Computed values

[OFR2] calcium hafnium lead oxide (CaHfPb2O6) (F-43m, cubic): CBM effective mass = 0.36 m_0
[evGW0@r²SCAN] Sr3SnF2 (Cmcm), at 1 GPa: calculated minimum vertical band gap = 1.860 eV, median photon energy of the optical transitions = 3.069 eV
[SevenNet-l3i5 (machine-learned potential)] CoPt2Pd2 (I4/mmm), at 5 GPa: mean atomic volume = 14.2 A^3/atom
[DFT-PBEsol] Sr2YRuO6 (C2/m): ΔHf = -2.56 eV/atom
[DFT-PBEsol] zirconium titanium iron arsenide (Zr2Ti4FeAs2) (Amm2, orthorhombic): mean atomic volume = 16.4 A^3/atom
[PET-MAD-S 1.6 (machine-learned potential)] Pb5GeSe3S3 (P4/mmm, tetragonal), on the lattice of Pb5SnSe3S3: elastic stiffness coefficient c44 = 8.56 GPa, Poisson's ratio (Hill) = 0.310, longitudinal acoustic velocity (polycrystalline average) = 3.222 km/s, vt (polycrystal) = 1.691 km/s, Debye temperature derived from elastic moduli = 185.7 K
[HSEsol] sodium thorium phosphide (Na2ThP2) (P-3m1, trigonal): lowest zone-centre optic mode frequency (negative when imaginary) = 120.8 cm⁻¹
[r²SCAN+D3(BJ)] C12H8AuN5O3 (C2, monoclinic): calculated minimum vertical band gap = 1.541 eV
[DFT-PBEsol] Hf-Mn-Rh-Fe compound HfMnRhFe (P-42m, tetragonal): N(E) within ~0.4 eV of EF = 0.782 states/eV per atom, spin polarisation near the Fermi level = 45.86 %, largest single-site spin moment (m_max) = 3.265 μB
[OFR2] indium aluminum antimonide (In2AlSb3) (I4/mmm, tetragonal), -1.5% uniaxial strain along [110]: N(E) within ~0.2 eV of EF = 0.586 states/eV per atom
[DFT-HSE06] In2Al2PAs3 (Cmm2), -1.5% biaxial strain in the (001) plane: calculated minimum vertical band gap = 1.724 eV, E_strain = 3.762 meV atom⁻¹, mean in-plane normal stress in the tension-positive convention = -1.637 GPa
[DFT-PBEsol] TiAu2In (P4/mmm): ΔHf = -0.32 eV/atom
[PBEsol+D3(BJ)] C10Br8 (P21/c, monoclinic): hole effective mass (harmonic mean over directions) = 1.566 m_0
[PET-OMat-S (machine-learned potential)] La4Ti3O12 (R-3), -0.8% biaxial strain in the (0001) plane: mean atomic volume = 12.5 A^3/atom; vs lab value: unstrained La4Ti3O12 (R-3): volume = 12.33 Å³/atom (diffraction)
[DFT-PBEsol] Mn-Li-Au compound MnLi4Au (Cmmm, orthorhombic) (remark: not the ground state): ρ = 5.117 g/cm3, nearest-neighbor distance averaged over all atoms = 2.544 angstrom, unit cell dimension a = 4.518 angstrom, unit-cell edge length b = 7.681 angstrom, unit cell dimension c = 5.231 angstrom, mean bond length between the Li site and its 12 nearest neighbours = 2.828 angstrom
[rev-vdW-DF2] W2Mo2S2Te5Se (Cm): hole effective mass (harmonic mean over directions) = 1.371 m_0
[DFT-PBEsol] silver hafnium hydride (Ag3HfH7) (Fmm2, orthorhombic): ρ = 8.817 g/cm3, nearest-neighbor distance averaged over all atoms = 1.915 angstrom, unit cell dimension a = 6.000 angstrom, unit-cell edge length b = 6.333 angstrom, unit cell dimension c = 10.09 angstrom, average distance from the H site to its first coordination shell = 1.925 angstrom
[DFT-PBEsol] L12 Co3Pt, -0.8% biaxial strain in the (110) plane: ρ = 13.32 g/cm3, nearest-neighbor distance averaged over all atoms = 2.529 angstrom, min. Pt–1NN distance = 2.529 angstrom, maximum distance from Pt to its first-shell neighbors = 2.563 angstrom, out-of-plane strain normal to (110) = 0.561 %
[DFT-r2SCAN] platinum palladium nickel silicide (PtPd3Ni2Si3) (Amm2, orthorhombic): N(E) within ~0.2 eV of EF = 0.229 states/eV per atom
[DFT-r2SCAN] cadmium zirconium carbide (CdZr3C2) (P63/mmc, hexagonal): ρ = 6.810 g/cm3, nearest-neighbor distance averaged over all atoms = 2.440 angstrom, unit cell dimension a = 3.346 angstrom, unit cell dimension c = 20.62 angstrom, mean bond length between the Cd site and its 12 nearest neighbours = 3.280 angstrom
[PET-MAD-S 1.6 (machine-learned potential)] C13H11Br2N2Sb (Cm), +1% biaxial strain in the (001) plane: mean atomic volume = 13.3 A^3/atom; vs lab value: unstrained C13H11Br2N2Sb (Cm): volume = 12.23 Å³/atom (120 K, diffraction)
[DFT-PBEsol] chalcopyrite cadmium germanium arsenide (I-42d, tetragonal), -3.6% biaxial strain in the (100) plane: mean atomic volume = 24.2 A^3/atom
[Stillinger-Weber (force field)] Hg4CdSeTe4 (Imm2, orthorhombic), -3% biaxial strain in the (001) plane: E_strain = 10.08 meV atom⁻¹, mean in-plane normal stress in the tension-positive convention = -1.645 GPa
[PET-OMat-S (machine-learned potential)] Li-Zr-Co-Pb compound LiZrCoPb (P4222, tetragonal): mean atomic volume = 17.1 A^3/atom
[MS2] D022 Pt3V: N(E) within ~0.2 eV of EF = 0.802 states/eV per atom, average band velocity magnitude at EF = 3.899 10⁵ m/s, spin polarisation near the Fermi level = 33.34 %, largest single-site spin moment (m_max) = 1.171 μB; vs lab value: Pt3V (phase not stated): ordered moment = 1 μB (for V, 1.7 K, atomically ordered)
[DD-r²SCANH] RbCs2AsF6 (Fm-3m, cubic): calculated minimum vertical band gap = 8.095 eV
[DFT-HSE06] Y-Ru compound YRu (P63/mmc, hexagonal): mean atomic volume = 22.8 A^3/atom
[DFT-PBEsol] magnesium lanthanum iron oxide (MgLa2FeO6) (C2/m, monoclinic), at 2 GPa: magnetization M = 0.20 Bohr magnetons per atom
[optB88-vdW] Ca-Ti-Ir-Al compound CaTiIrAl (P-42m, tetragonal) (remark: doubtful: it includes the strain energy of another functional's geometry): ΔHf = -0.46 eV/atom
[MS-PBEl] Cr-Rh-Ag compound CrRh6Ag (P4/mmm, tetragonal): mean atomic volume = 13.9 A^3/atom
[SG4] Cu2ZnSnS4 (I-4), -1.2% uniaxial strain along [110]: E_strain = 0.774 meV atom⁻¹, applied uniaxial stress (σ > 0 for tension) = -0.986 GPa
[GLLB-SC] fcc Ar (Fm-3m) (remark: doubtful): hole effective mass (harmonic mean over directions) = 4.211 m_0